[PBEsol] CaMn2Se4 (Fd-3m, no. 227): density of states within about 0.4 eV of the Fermi level = 0.502 states/eV per atom, spin polarisation near the Fermi level = 89.21 %, largest spin moment on one atom = 3.812 μB
[HSE06] TiNbO4 (I-4m2): net magnetic moment = 0.2 μB/atom
[PET-OMat-S+D3(BJ) (machine-learned potential)] Y2Sc2InN5 (R3m, no. 160): volume = 13 Å³/atom
[r2SCAN] Lu2Si2O7 (Fd-3m, no. 227): calculated band gap = 5.7 eV; vs experimental value: Lu2Si2O7 (C2/m): optical gap = 7.15 eV (10 K, exciton peak in synchrotron VUV luminescence excitation)
[PBEsol] MnN (P63mc, no. 186), +2% biaxial strain in (0001), no Poisson relaxation: net magnetic moment = 0.7 μB/atom
[PBE] CsCrP2Te7 (C2, no. 5): largest spin moment on one atom = 2.848 μB
[GW (G0W0 from PBE)] Al4P3As (Amm2, no. 38): calculated band gap = 2.0 eV
[PBE] Sr2CaGa3Sn3H3 (R3, no. 146): formation energy = -0.4 eV/atom
[PBE] ZnAl2Se4 (I-4): elastic constant C33 = 60.73 GPa, elastic constant C44 = 33.56 GPa, Poisson's ratio (Hill average) = 0.238, longitudinal speed of sound in a polycrystal = 4.116 km/s, transverse speed of sound in a polycrystal = 2.412 km/s, elastic Debye temperature = 272.8 K
[LDA (VWN)] MnPt3 (Pm-3m, no. 221), constrained to the MnNi3 lattice (remark: doubtful): mean Fermi velocity = 4.117 10⁵ m/s
[PBEsol] ScInGa2O6 (R3), +0.8% biaxial strain in the (0001) plane (remark: doubtful): hole mass (harmonic mean over directions) = 2.761 m_e
[AM05] TiN (P63/mmc, no. 194) (remark: doubtful: it includes the strain energy of another functional's geometry): formation energy = -1.8 eV/atom; vs experimental value: TiN (face-centred cubic, Fm-3m): formation enthalpy = -80.5 kcal/mol
[WC] KNaHI (P4mm, no. 99): elastic constant C11 = 27.54 GPa, elastic constant C12 = 6.18 GPa, elastic constant C13 = 6.17 GPa, elastic constant C33 = 26.19 GPa, elastic constant C44 = -0.20 GPa
[PBE] Nb2MoWS8, nanosheet: electron affinity = 5.8 eV
[PBE+D3(BJ)] Pt3S2Se4 (P-3m1, no. 164): volume = 19 Å³/atom
[PBE] ZrZn3 (I4/mmm, no. 139): density of states within about 0.2 eV of the Fermi level = 0.361 states/eV per atom